[GGA-PBEsol] Ta2TiVC4 (C2/m), +1% [010] uniaxial strain: mean atomic volume = 10 A^3/atom
[r²SCAN] InS, sheet, +0.75% uniaxial strain in its plane, at right angles to a shortest lattice vector: electron affinity χ = 4.6 eV
[GGA-PBEsol] KI, 2D form, at the lattice parameters of TlI: VBM depth below vacuum = 5.8 eV
[PBE+D3(BJ)] AuBiO2 (P4mm): density = 11.42 g cm⁻³, mean nearest-neighbor separation = 2.263 Å, cell length a = 4.377 Å, c-axis length = 3.325 Å, avg. NN distance at the Au site (4 neighbors) = 2.221 Å
[GFN1-xTB (tight binding)] Mo2SSe3, 2D form, -1.5% uniaxial strain along the shortest lattice vector: strain energy per atom = 1.756 meV atom⁻¹, σ2D (uniaxial, tensile positive) = -1.192 N/m
[LDA] NiAs-type MoN, shear strain of +2.25% between the [11-20] and [0001] directions: DOS within ~0.2 eV of EF = 0.456 states/eV per atom, mean Fermi speed = 7.073 10⁵ m/s, strain energy per atom = 4.849 meV atom⁻¹, shear stress σs = 6.996 GPa
[PW91] Cu2WS2Se2, 2D form, both in-plane lattice constants changed by +0.8%: mh* (harmonic average over directions) = 0.524 mₑ
[r²SCAN] CSi3 (P3m1), +1% equibiaxial strain in (0001): cell length a = 3.449 Å, c-axis length = 11.64 Å, density = 2.665 g cm⁻³, mean nearest-neighbor separation = 2.030 Å, shortest Si nearest-neighbour distance = 1.906 Å, longest Si–neighbour distance in the first coordination sphere = 2.348 Å
[SevenNet-0 (machine-learned potential)] 2H-GaAs, -1.6% [1-100] uniaxial strain: mean atomic volume = 24 A^3/atom [experiment: unstrained GaAs (F-43m): volume 22.59 Å³/atom (diffraction)]
[GLLB-SC] Hf3SnS8 (P-3m1): CBM effective mass = 0.57 mₑ
[GGA-PBEsol] CuCr2S2Te2 (Cm), under biaxial strain of -2.25% in the (100) plane, other dimensions fixed (remark: doubtful): DOS within ~0.4 eV of EF = 0.403 states/eV per atom, spin polarization near the Fermi level = 25.71 %, largest atomic spin magnetic moment = 2.398 μB, strain energy per atom = -17.79 meV atom⁻¹, avg. in-plane stress (+ = tension) = -1.589 GPa
[PET-OMAD-S (machine-learned potential)] InAl5N3P3 (P3m1): elastic constant C44 = 38.92 GPa